{"compound": "NbMoW₁₀", "space_group": "No. 2", "method": "PBEsol", "remark": "without LO-TO splitting", "highest Γ-point phonon frequency [cm⁻¹]": 270}
{"compound": "ScInGa2N4", "space_group": "P3m1", "system": "at 4.5 GPa", "method": "r2SCAN", "remark": "without LO-TO splitting", "highest Γ-point phonon frequency [cm⁻¹]": 717}
{"compound": "GeSiC₂", "space_group": "No. 160", "system": "-0.5% uniaxial deformation along [0001]", "method": "PBEsol", "remark": "without LO-TO splitting", "highest Γ-point phonon frequency [cm⁻¹]": 934}
{"compound": "TaCu2In", "space_group": "Fm-3m", "method": "PBEsol", "remark": "without LO-TO splitting", "highest Γ-point phonon frequency [cm⁻¹]": 182}
{"compound": "chalcostibite copper antimony disulfide", "space_group": "No. 62", "measured": "CuSbS2 (orthorhombic chalcostibite, Pnma): highest zone-centre phonon = 332 cm⁻¹ (film, Raman spectroscopy)", "method": "PBEsol", "remark": "without LO-TO splitting", "highest Γ-point phonon frequency [cm⁻¹]": 343}
{"compound": "YPt2Cu", "space_group": "P4/mmm", "system": "on the lattice of YPt2Pd", "method": "HISS", "remark": "without LO-TO splitting", "highest Γ-point phonon frequency [cm⁻¹]": 205}
{"compound": "AgSi", "space_group": "No. 71", "method": "MACE-MPA-0 (machine-learned potential)", "remark": "without LO-TO splitting", "highest Γ-point phonon frequency [cm⁻¹]": 366}
{"compound": "Nb₄InC₂Se", "space_group": "No. 187", "method": "SevenNet-l3i5 (machine-learned potential)", "remark": "without LO-TO splitting", "highest Γ-point phonon frequency [cm⁻¹]": 537}
{"compound": "CaCdH2O2F2", "space_group": "Pm", "method": "PBEsol", "remark": "without LO-TO splitting", "highest Γ-point phonon frequency [cm⁻¹]": 3367}
{"compound": "InAl₂NAs₂", "space_group": "No. 156", "method": "PBEsol", "remark": "without LO-TO splitting", "highest Γ-point phonon frequency [cm⁻¹]": 672}
{"compound": "NbCuZn", "space_group": "No. 187", "system": "lattice fixed to that of NbIrZn", "method": "PET-MAD-S 1.6 (machine-learned potential)", "remark": "without LO-TO splitting", "highest Γ-point phonon frequency [cm⁻¹]": 216}
{"compound": "BaZn₂AlGe", "space_group": "No. 44", "method": "PBEsol", "remark": "without LO-TO splitting", "highest Γ-point phonon frequency [cm⁻¹]": 265}
{"compound": "Y₄Se₃SCl₄", "space_group": "No. 42", "method": "r2SCAN+D3(BJ)", "remark": "without LO-TO splitting", "highest Γ-point phonon frequency [cm⁻¹]": 281}
{"compound": "Ba₄BiTe₂Br", "space_group": "No. 139", "method": "HSE06", "remark": "without LO-TO splitting", "highest Γ-point phonon frequency [cm⁻¹]": 100}
{"compound": "PbCd₃Se₄", "space_group": "No. 8", "method": "r2SCAN", "remark": "without LO-TO splitting", "highest Γ-point phonon frequency [cm⁻¹]": 194}
{"compound": "Cd3ZnSeTe3", "space_group": "Pmm2", "method": "r2SCAN", "remark": "without LO-TO splitting", "highest Γ-point phonon frequency [cm⁻¹]": 182}